When Co2RuPtSi8 in Pmm2, No. 25 is calculated with revPBE (remark: doubtful: it includes the strain energy of another functional's geometry), the heat of formation is -0.35 eV atom⁻¹.

When Bi2O2Se (I4/mmm) is measured, the formation enthalpy is -438 kJ/mol (give or take 0.035, at 298 K, from decomposition pressures). We ran DFT (PBEsol) on Bi<sub>2</sub>O<sub>2</sub>Se in #139 and found that its heat of formation is -1.05 eV atom⁻¹.